When GeSe (Pnma) is measured, the bulk modulus is 37.9 GPa. Calculations on rocksalt germanium selenide with LDA yield a bulk modulus of 70 GPa.

In the lab, InAs (F-43m) shows a bulk modulus of 61 GPa. Calculations on wurtzite InAs (P63mc) with PBE yield a bulk modulus of 49 GPa.